First-principles data

Cu2TlSe2 [I4/mmm] | DFT-PBEsol (remark: without LO-TO splitting) | highest zone-center phonon frequency: 201 cm-1
BN [P-6m2] | DFT (LDA) (remark: without LO-TO splitting) | highest zone-center phonon frequency: 1418 cm-1; vs experimental value: BN (hexagonal, AA' stacking, P63/mmc): highest zone-centre phonon 1366 cm⁻¹ (Raman spectroscopy)
Li2PbTa2O7 [I4/mmm] | SevenNet-0 (machine-learned potential) (remark: without LO-TO splitting) | highest zone-center phonon frequency: 765 cm-1
NaFeAs (sodium iron arsenide) [P4/nmm], +2% uniaxial strain parallel to [001] | WC (remark: doubtful; without LO-TO splitting) | highest zone-center phonon frequency: 306 cm-1; vs experimental value: unstrained NaFeAs (P4/nmm): highest zone-centre phonon 281 cm⁻¹ (single crystal, polarised Raman scattering)
ordered MgS0.5Se0.5 [P3m1] | PET-MAD-S 1.6 (machine-learned potential) (remark: without LO-TO splitting) | highest zone-center phonon frequency: 335 cm-1
Sc2GaAlN4 [P4/mmm] | DFT-PBEsol (remark: without LO-TO splitting) | highest zone-center phonon frequency: 723 cm-1
ordered Cd0.5Zn0.5O [R3m], +3% [0001] uniaxial strain, lateral dimensions fixed | PET-OMat-S (machine-learned potential) (remark: without LO-TO splitting) | highest zone-center phonon frequency: 489 cm-1
CoAl3 [P4/mmm], under biaxial strain of +0.8% in the (001) plane | DFT (LDA) (remark: without LO-TO splitting) | highest zone-center phonon frequency: 318 cm-1
Au2MnSn [Fm-3m] | SevenNet-0 (machine-learned potential) (remark: without LO-TO splitting) | highest zone-center phonon frequency: 103 cm-1
B1 cesium bromide, under biaxial strain of -4.5% in the (001) plane | MACE-MPA-0 (machine-learned potential) (remark: without LO-TO splitting) | highest zone-center phonon frequency: 100 cm-1; vs experimental value: unstrained CsBr (Pm-3m): highest zone-centre phonon 76.39 cm⁻¹ (measured phonon dispersion)
ordered MgBr1.5I0.5 [P3m1], -1.5% uniaxial strain parallel to [11-20] | PBE+D3(BJ) (remark: without LO-TO splitting) | highest zone-center phonon frequency: 327 cm-1
wurtzite cadmium selenide, under biaxial strain of +0.75% in the (0001) plane | DFT-PBE (remark: without LO-TO splitting) | highest zone-center phonon frequency: 172 cm-1
1T-SnSe2 [P-3m1], -2% uniaxial strain along [1-100] | rev-vdW-DF2 (remark: without LO-TO splitting) | highest zone-center phonon frequency: 233 cm-1
CoNiAs2 [P-3m1] | PET-MAD-S 1.6 (machine-learned potential) (remark: without LO-TO splitting) | highest zone-center phonon frequency: 309 cm-1
monoclinic NiTi, under biaxial strain of -1.5% in the (010) plane | PET-MAD-S 1.6 (machine-learned potential) (remark: without LO-TO splitting) | highest zone-center phonon frequency: 258 cm-1
Sn3N4 (tin(IV) nitride) [I-43d] | DFT-PBE (remark: without LO-TO splitting) | highest zone-center phonon frequency: 681 cm-1
AuCu9In2 [P3m1] | SevenNet-l3i5 (machine-learned potential) (remark: without LO-TO splitting) | highest zone-center phonon frequency: 271 cm-1
BSb (boron antimonide) [P-6m2] | r2SCAN+rVV10 (remark: without LO-TO splitting) | highest zone-center phonon frequency: 733 cm-1
Ba2ScTaO6 [Pmm2] | DFT-PBE (remark: without LO-TO splitting) | highest zone-center phonon frequency: 720 cm-1
GeSiO4 [Cmmm], on the lattice of SnSiO4 | DFT-r2SCAN (remark: without LO-TO splitting) | highest zone-center phonon frequency: 741 cm-1
AuCl (gold monochloride) [P4_2/ncm] | MACE-MPA-0+D3(BJ) (machine-learned potential) (remark: without LO-TO splitting) | highest zone-center phonon frequency: 331 cm-1
AlGaO3 [R32] | MACE-MPA-0 (machine-learned potential) (remark: without LO-TO splitting) | highest zone-center phonon frequency: 685 cm-1
fluorite-type strontium chloride | DFT-PBE (remark: without LO-TO splitting) | highest zone-center phonon frequency: 171 cm-1
Co2PdSi6 [P-3m1] | PET-OMat-S (machine-learned potential) (remark: without LO-TO splitting) | highest zone-center phonon frequency: 368 cm-1